Calculated properties

We ran SevenNet-0 (machine-learned potential) on CuPt-ordered GaAlAs2 (remark: without LO-TO splitting) and found that its ω_max(Γ) is 293 cm⁻¹.
We ran DFT-PBEsol on cubic GaAs and found that its lattice constant a is 5.660 Å, its ρ is 5.298 g/cc and its average nearest-neighbour interatomic distance is 2.451 Å. Experimentally, GaAs (F-43m) has a = 5.653 Å (cubic zinc blende, XRD peak at bulk reference position) and a density of 5.32 g/cm³ (zincblende, 300 K).
We ran HSEsol on GaAlO3 (gallium aluminum oxide) (space group No. 140) and found that its calculated VBM–CBM gap is 1.90 eV. In experiments on GaAlO3 (alloy, R-3c), the band gap is 6.45 eV (film, XPS energy-loss onset).
When NbP (niobium phosphide) (space group No. 109) (under biaxial strain of -3% in the (110) plane) is calculated with AM05, the volume is 14.8 Å³ per atom.
We ran DFT-PBEsol on CdZn2Se3 (cadmium zinc selenide) (space group No. 156) (P3m1 ordering, 17% unlike pairs) (remark: doubtful: it includes the strain energy of another functional's geometry) and found that its ΔE_f is -0.55 eV per atom.
We ran DFT-PBE on Ge2SSe (space group P4/mmm) (remark: doubtful: it includes the strain energy of another functional's geometry) and found that its ΔE_f is -0.20 eV per atom.
When Mg (space group Im-3m) is calculated with DFT (LDA), the volume is 21.4 Å³ per atom. In experiments on Mg (P63/mmc), the volume is 23.79 Å³/atom (diffraction).
When face-centered cubic Co is calculated with DFT-PBE, the C44 is 142.6 GPa and the largest local magnetic moment (spin contribution) is 1.756 Bohr magnetons. In experiments on Co (Fm-3m), the C44 is 92 GPa (298 K). In experiments on Co (cubic close-packed (fcc), nanocrystalline, Fm-3m), the ordered moment is 1.8 μB (film, 21.6 nm, for Co, 300 K, SQUID magnetometry).
When B2 ScCd (space group No. 221) (at p = 1 GPa) is calculated with DFT-PBE, the bulk modulus K is 72 GPa.
When CaPbZrTiO6 (space group No. 6) is calculated with DFT-HSE06, the calculated VBM–CBM gap is 4.29 eV.
When Be2Cd2Se3Te (space group No. 156) is calculated with TASK, the m_h* (harmonic average over directions) is 0.434 m_e.
We ran DFT-PBE on Al5B2P7 (space group No. 44) (remark: doubtful: it includes the strain energy of another functional's geometry) and found that its ΔE_f is -0.41 eV per atom.
When SnFeGe (space group Ima2) (spins alternating (100) planes) is calculated with DFT-PBE, the total magnetic moment per atom is 0.00 μ_B/atom.
When TiMo intermetallic (space group No. 65) is calculated with DFT-PBE, the lattice constant a is 3.178 Å, the b is 4.663 Å, the c-axis lattice parameter is 4.304 Å, the ρ is 7.487 g/cc and the average nearest-neighbour interatomic distance is 2.675 Å.
We ran HSE06@PBE on Ba2ZrPbO6 (barium zirconium lead oxide) (space group No. 225) (under biaxial strain of -1% in the (111) plane) and found that its calculated VBM–CBM gap is 4.18 eV.
When cubic SrTiO3 (space group No. 221) (under biaxial strain of +0.8% in the (001) plane) is calculated with DFT-PBE, the volume is 12.4 Å³ per atom. Experimentally, unstrained SrTiO3 (Pm-3m) has a volume of 11.91 Å³/atom (diffraction).
We ran DFT-PBE on ZnSiN2 (space group P3m1) and found that its C13 is 76.82 GPa, its C33 is 367.4 GPa and its C44 is 72.18 GPa.
When SnZrGe2Si2N8 (space group No. 6) (under biaxial strain of -3% in the (010) plane) is calculated with DFT-PBE, the maximum first-shell Sn–neighbour separation r_max is 2.044 Å and the lattice strain Δd/d_0 of the (010) planes is 1.290 %.
When Ga4TeSe2S (space group No. 156) is calculated with PBE+D3(BJ) (remark: without LO-TO splitting), the ω_max(Γ) is 309 cm⁻¹.
We ran DFT-PBEsol on Fe3Co3Si2 (iron cobalt silicide) (space group No. 160) and found that its lattice constant a is 3.933 Å, its c-axis lattice parameter is 19.28 Å, its ρ is 7.721 g/cc, its average nearest-neighbour interatomic distance is 2.401 Å, its minimum first-shell coordination distance d_min of Si is 2.399 Å and its maximum first-shell Si–neighbour separation r_max is 2.422 Å.
When SrSb2V2O9 (space group No. 41) is calculated with DFT-r2SCAN, the largest local magnetic moment (spin contribution) is 0.000 Bohr magnetons.
We ran DFT-PBEsol on Nb3Cu intermetallic (space group No. 221) and found that its volume is 16.1 Å³ per atom.
When SnGeSeTe (space group No. 160) (+1% biaxial strain in (11-20), no Poisson relaxation) is calculated with DFT (LDA) (remark: doubtful), the m_h* (harmonic average over directions) is 0.170 m_e.
When Ga4AlAs4Sb (space group No. 44) is calculated with PBE+D4, the calculated VBM–CBM gap is 0.35 eV.
We ran DFT-PBEsol on MoGeSi (space group No. 107) (under biaxial strain of +1.6% in the (001) plane) and found that its lattice strain Δd/d_0 of the (001) planes is -0.624 %.
When TaNb2C3 (tantalum niobium carbide) (space group No. 71) (under biaxial strain of -2% in the (001) plane) is calculated with DFT-r2SCAN, the frequency of the lowest Γ-point optical mode (negative values denote imaginary frequencies) is 130.0 cm⁻¹.
When Ga4NP3 (space group P-4m2) (+4.5% shear strain between [100] and [001]) is calculated with DFT-r2SCAN, the electron effective mass m* is 0.14 m_e.
When WTiRh3Al7 (space group P312) is calculated with PET-OMAD-S (machine-learned potential), the C44 is 55.36 GPa, the VRH Poisson's ratio is 0.316, the polycrystalline longitudinal elastic wave velocity v_l is 5.700 km/s, the transverse wave speed c_T in a polycrystalline solid is 2.955 km/s and the Debye temperature derived from elastic moduli is 402.7 K.
We ran DFT-PBEsol on Li4AlGa3O8 (lithium aluminum gallium oxide) (space group No. 1) (under biaxial strain of -2.4% in the (001) plane) and found that its volume is 10.4 Å³ per atom.
We ran DFT-PBE on BaBeSe2 (space group P3m1) and found that its calculated minimum direct band gap is 1.790 eV.
When CdZn5Sb4 (cadmium zinc antimonide) (space group No. 111) is calculated with BLYP, the calculated VBM–CBM gap is 0.00 eV.
We ran DFT (LDA) on PbSnO2 (space group P4mm) (+1% uniaxial strain along [110]) and found that its total energy per atom referenced to zero strain is 0.787 meV atom⁻¹ and its σ (uniaxial, tension positive) is 1.408 GPa.